Calculated properties

Calculations on IrPdSi₂ (Pmc2₁) with DFT-PBE yield a density of 9.957 g/cm³, a nearest-neighbor distance averaged over all atoms of 2.429 Å, an a-axis lattice constant of 3.505 Å, a lattice constant b of 6.141 Å, a lattice parameter c of 5.498 Å and a mean distance d_avg of the 10 nearest atoms from the Pd site of 2.687 Å.

Calculations on Cu₂KSe₂ (I4/mmm) with DFT-PBEsol yield a density of 5.188 g/cm³, a nearest-neighbor distance averaged over all atoms of 2.625 Å, an a-axis lattice constant of 3.875 Å, a lattice parameter c of 13.82 Å and a mean distance d_avg of the 8 nearest atoms from the K site of 3.379 Å.

Calculations on MgSnO₂ (P4mm) with rVV10 yield a density of 4.012 g/cm³, a nearest-neighbor distance averaged over all atoms of 2.071 Å, an a-axis lattice constant of 3.900 Å, a lattice parameter c of 4.762 Å and a mean distance d_avg of the 4 nearest atoms from the Mg site of 2.013 Å.

With PBE+D3(BJ), we obtain for NbSSe (R3m) a density of 5.747 g/cm³, a nearest-neighbor distance averaged over all atoms of 2.504 Å, an a-axis lattice constant of 3.358 Å, a lattice parameter c of 18.10 Å and a mean distance d_avg of the 6 nearest atoms from the Nb site of 2.529 Å.

With DFT-PBE, we obtain for Pt₅HgP (P4/mmm) a density of 17.56 g/cm³, a nearest-neighbor distance averaged over all atoms of 2.548 Å, an a-axis lattice constant of 3.970 Å, a lattice parameter c of 7.241 Å and a mean distance d_avg of the 12 nearest atoms from the Hg site of 2.908 Å.

Calculations on moissanite-6H (SiC) with rev-vdW-DF2 yield a density of 3.187 g/cm³, a nearest-neighbor distance averaged over all atoms of 1.892 Å, an a-axis lattice constant of 3.090 Å, a lattice parameter c of 15.16 Å and a closest interatomic contact involving silicon of 1.891 Å. Measurements on it find a density of 3.21 g/cm³ (6H) and a = 3.081, c = 15.127 Å (6H hexagonal, 300 K, synchrotron powder XRD).

Calculations on Ta₂Mo₄Co₇ (R3m) with DFT-PBEsol yield a density of 11.78 g/cm³, a nearest-neighbor distance averaged over all atoms of 2.455 Å, an a-axis lattice constant of 4.728 Å, a lattice parameter c of 25.31 Å and an average distance from the Ta site to its first coordination shell of 2.792 Å.

With rev-vdW-DF2, we obtain for HfSnNbSe6 (P3m1) a density of 6.576 g/cm³, a nearest-neighbor distance averaged over all atoms of 2.672 Å, an a-axis lattice constant of 3.695 Å, a lattice parameter c of 18.46 Å and a mean distance d_avg of the 6 nearest atoms from the Sn site of 2.700 Å.